Calculated properties

DFT-PBE gives CrTaTe4 (Cmmm) a magnetic moment of 0.46 μ_B/atom.
revPBE gives P2FeGaO6 (R3m) a magnetic moment of 0.50 μ_B/atom.
PBE+U predicts that K2NiSe2O6 (R-3m) has a magnetic moment of 0.00 μ_B/atom.
AM05 gives BiVSe4 (P-6m2) (+1% equibiaxial strain in (0001)) a magnetic moment of 0.14 μ_B/atom.
DFT-PBEsol predicts that Fe2CoMn (R-3m) (remark: doubtful) has a magnetic moment of 0.77 μ_B/atom.
DFT (LDA) predicts that LiCuVO4 (lithium copper vanadate) (Imma) (under biaxial strain of -4.5% in the (010) plane, other dimensions fixed) (remark: doubtful: it relaxed to a cell whose proportions differ from the given one's by over 8%) has a magnetic moment of 0.13 μ_B/atom. Measurements on unstrained LiCuVO4 (Imma) find a saturation moment per atom of 0.1643 μB (single crystal, in a saturating field, along c, 1.3 K, pulsed-field magnetisation).
PBE+U gives Li2FeO2F (P-3m1) a magnetic moment of 0.83 μ_B/atom.
DFT-PBE predicts that HfVSe4 (P2/m) (at 4 GPa) has a magnetic moment of 0.19 μ_B/atom.
DFT-PBEsol gives a sheet of CrOBr (-1.5% biaxial strain in its plane) a magnetic moment of 1.00 μ_B/atom.
PBE+U predicts that Li4Co3AlO8 (R-3m) has a magnetic moment of 0.00 μ_B/atom.
DFT (r2SCAN) gives MgFe11O16 (Pmm2) a magnetic moment of 0.15 μ_B/atom.
rev-vdW-DF2 predicts that FeOCl (iron oxychloride) (P2/c) has a magnetic moment of 0.00 μ_B/atom.
DFT-PBEsol gives FePdPtNi (Pmmm) a magnetic moment of 1.16 μ_B/atom.
DFT-PBEsol gives SmLaRh2Pt2 (Imm2) (-1.5% equibiaxial strain in (001)) a magnetic moment of 0.95 μ_B/atom.
DFT (LDA) predicts that a 2D form of AgCrP2Se6 (uniaxially strained in-plane by +2.4%, normal to a shortest lattice vector) has a magnetic moment of 0.30 μ_B/atom.
DFT (r2SCAN) gives Ti4CrN5 (R-3m) a magnetic moment of 0.22 μ_B/atom.
rSCAN gives Sr2RuFeO6 (P4/mmm) (+0.75% axial strain in the [110] direction) a magnetic moment of 0.70 μ_B/atom.
DFT-PBE predicts that CuNi2O3 (C2/m) (-2.4% axial strain in the [001] direction) has a magnetic moment of 0.06 μ_B/atom.
DFT-PBE gives Mo2Ti2CN3 (P3m1) a magnetic moment of 0.15 μ_B/atom.
DFT-PBE predicts that Bi2FeAlO6 (R3) (-1.5% uniaxial deformation along [0001], cell otherwise fixed) (remark: not the ground state) has a magnetic moment of 0.50 μ_B/atom.
rev-vdW-DF2 predicts that H2MnO2 (C2/m) has a magnetic moment of 0.00 μ_B/atom.
PW91 gives FePt (iron platinum) (Pm-3m) (remark: not the ground state) a magnetic moment of 1.70 μ_B/atom. In the lab, FePt (L1_0, P4/mmm) shows a saturation moment per atom of 1.7 μB (approximate value, magnetometry).
PBE+D3(BJ) predicts that TiVCl6 (P-31m) (+1.6% uniaxial deformation along [0001], cell otherwise fixed) has a magnetic moment of 0.26 μ_B/atom.
DFT-PBEsol gives MnFePtNi (P3m1) (remark: doubtful) a magnetic moment of 0.08 μ_B/atom.